VCl₃ (space group P6₃/mcm) was studied in r²SCAN+U+rVV10, where its mean atomic volume equals 23.9 Å3/atom. As measured, VCl3 (R-3) has a volume of 22.62 Å³/atom (diffraction).
Within r²SCAN+U, SrBiMnFeO₆ (space group R3) is found to have a mean atomic volume of 11.7 Å3/atom.